GFN1-xTB (tight binding) gives WMo2S6 [Cm] (+3% biaxial strain in the (001) plane, other dimensions held) a computed energy band gap of 0.8 eV.

PBE0 predicts that tetragonal Pb2TiSnO6 [P4mm] has a computed energy band gap of 3.6 eV.

GGA-PBE gives orthorhombic CsLaAl2Ge2 [Pmm2] (-1.2% (001) biaxial strain) a computed energy band gap of 0.0 eV.

WC gives rhombohedral Ge3Si3N8 [R-3m] (+1.5% equibiaxial strain in (0001), other strain components zero) a computed energy band gap of 1.4 eV.

GGA-PBE predicts that sinoite (Si2N2O) ([001] axis strained uniaxially by +1%) has a computed energy band gap of 4.8 eV.

r²SCAN gives monoclinic La2TaNbO8 [C2] (-1.5% (100) biaxial strain) a computed energy band gap of 4.2 eV.

LDA+SOC predicts that 4H-GeC [P63mc] (+2% (0001) biaxial strain) has a computed energy band gap of 1.9 eV.

LAK gives HInO2 [Pa-3] a computed energy band gap of 2.5 eV. When HInO2 (Pmn21) is measured, the optical gap is 3.7 eV (at an unstated temperature, by diffuse reflectance, on a powder).

HSE06@PBE predicts that orthorhombic TaNbO5 [Pmc21] ([100] axis strained uniaxially by -4.5%) has a computed energy band gap of 3.8 eV.

GW (G₀W₀@PBE) gives α-PtO2 [P-3m1] (+2.4% (0001) biaxial strain) a computed energy band gap of 2.2 eV. In experiments on PtO2 (P-3m1), the band gap is 1.8 eV (nanostructure, quoted from Jin et al.).

GGA-PBE gives trigonal TaWCO [P3m1] a computed energy band gap of 0.0 eV.

GGA-PBEsol predicts that orthorhombic ScZr2V [Pmm2] has a computed energy band gap of 0.0 eV.

GGA-PBE gives monoclinic Pt3Cd3Ga2 [Pm] a computed energy band gap of 0.0 eV.

LDA (VWN) gives rock-salt NiO (+0.75% (001) biaxial strain) (remark: not the ground state) a computed energy band gap of 0.0 eV. In the lab, unstrained NiO (Fm-3m) shows a band gap of 3.55 eV (dip-coated, fired at 400 C).

r²SCAN predicts that a nanosheet of PbSe (uniaxial strain of -0.5% in the sheet plane, transverse to the shortest primitive vector) has a computed energy band gap of 1.6 eV.

DFT-LDA predicts that monoclinic ZrSnAs2I2 [P2/m] has a computed energy band gap of 0.0 eV.